First-principles data

With HSE06@PBE, we obtain for cubic perovskite barium zirconate a calculated direct band gap of 5.233 eV. Experiment gives it a smallest direct gap of 4.89 eV (cubic perovskite, UV-visible transmittance). With HSE06@PBE, we obtain for GeBi<sub>4</sub>Te<sub>7</sub> (P-3m1) a calculated direct band gap of 0.660 eV. In experiments on it, the band gap is 0.22 eV (0 K). With rSCAN, we obtain for Ge<sub>2</sub>ZrTiO<sub>6</sub> (P4/mmm) a calculated direct band gap of 1.800 eV. With HSE06@PBE, we obtain for CdZnW<sub>2</sub>O<sub>8</sub> (P2) (+1.5% [010] uniaxial strain) a calculated direct band gap of 4.758 eV. Calculations on 2H-silicon carbide (P6<sub>3</sub>mc) (under a pressure of 12 GPa, initially wurtzite-type) with AM05 yield a calculated direct band gap of 3.919 eV. When SiC (cubic, F-43m) at ambient pressure is measured, the smallest direct gap is 6.0 eV (300 K). With HSE06 hybrid DFT, we obtain for alpha-quartz SiO2 (P3221) (+0.5% biaxial strain in the (0001) plane) a calculated direct band gap of 7.968 eV. In experiments on unstrained SiO2 (P42/mnm), the optical gap is 8.75 eV (single crystal, 290 K, optical absorption threshold). With B3LYP, we obtain for PbFCl-type SrFBr a calculated direct band gap of 6.845 eV. With HSE06 hybrid DFT, we obtain for Ca<sub>2</sub>ScVO<sub>6</sub> (I4/m) (+1% isotropic strain within the (001) plane) a calculated direct band gap of 2.868 eV. With HSEsol, we obtain for beta-molybdenum disilicide (P6<sub>2</sub>22) (+1% isotropic strain within the (0001) plane) a calculated direct band gap of 1.004 eV. With DFT (PBEsol), we obtain for Ga<sub>2</sub>PAs (Cm) (-1% isotropic strain within the (100) plane) a calculated direct band gap of 1.105 eV. Experimentally, GaP0.5As0.5 (alloy, F-43m) has a smallest direct gap of 2.04 eV (polycrystal, 1e+17 carriers per cm³, 300 K, electroreflectance). With GW (G0W0@LDA), we obtain for HfSnO<sub>4</sub> (P4/mmm) (8 GPa) a calculated direct band gap of 2.500 eV. Calculations on Li<sub>6</sub>F<sub>5</sub>Br (P2/m) (4 GPa) with HSE06@PBE yield a calculated direct band gap of 4.695 eV. Calculations on GeSi<sub>2</sub>O<sub>6</sub> (C222) (3 GPa) with PBE+D3(BJ) yield a calculated direct band gap of 4.657 eV. Calculations on K<sub>2</sub>AgAlCl<sub>6</sub> (Fm-3m) with HSE06 hybrid DFT yield a calculated direct band gap of 3.700 eV. Calculations on tetragonal zirconia with GW (G0W0@PBE) yield a calculated direct band gap of 5.590 eV. As measured, ZrO2 (tetragonal, P42/nmc) has a smallest direct gap of 5.87 eV (film, nanostructure, 5 nm layers in Al2O3 nanolaminate, Al2O3 absorption subtracted, optical transmission and reflection). Calculations on ScPb<sub>2</sub>NbO<sub>6</sub> (Amm2) with DFT (PBEsol) yield a calculated direct band gap of 2.662 eV. Measurements on ScPb2NbO6 (alloy, Pm-3m) find a band gap of 3.2 eV (optical absorption edge). With HSEsol, we obtain for Ag<sub>2</sub>PdO<sub>2</sub> (Immm) (8 GPa) a calculated direct band gap of 2.262 eV. With HSE06@PBE, we obtain for Sn<sub>3</sub>Ge<sub>2</sub>SiN<sub>8</sub> (Pm) a calculated direct band gap of 2.342 eV. With PBE0@PBE, we obtain for a two-dimensional crystal of SnGeSe<sub>2</sub> a calculated direct band gap of 2.001 eV. Calculations on potassium tetrafluorogallate (KGaF<sub>4</sub>) (I4/mcm) (at the lattice parameters of KAuF<sub>4</sub>) with DFT (PBE) yield a calculated direct band gap of 4.550 eV. With r2SCAN meta-GGA, we obtain for B1 potassium fluoride a calculated direct band gap of 6.913 eV. As measured, it has a band gap of 10.8 eV. Calculations on aluminum monoxycarbide (Al<sub>2</sub>CO) (P-6m2) (9 GPa) with DFT-LDA yield a calculated direct band gap of 1.950 eV. With HSE06@PBE, we obtain for wurtzite aluminum nitride (P6<sub>3</sub>mc) (+1.2% shear, axes [0001] and [11-20]) a calculated direct band gap of 5.612 eV. Measurements on unstrained AlN (wurtzite, P63mc) find a band gap of 6.02 eV (298 K). With HSE06@PBE, we obtain for zinc-blende gallium nitride (F-43m) (+0.75% [111] uniaxial strain) a calculated direct band gap of 2.685 eV. Measurements on unstrained GaN (zincblende, F-43m) find a band gap of 3.3 eV (0 K, direct).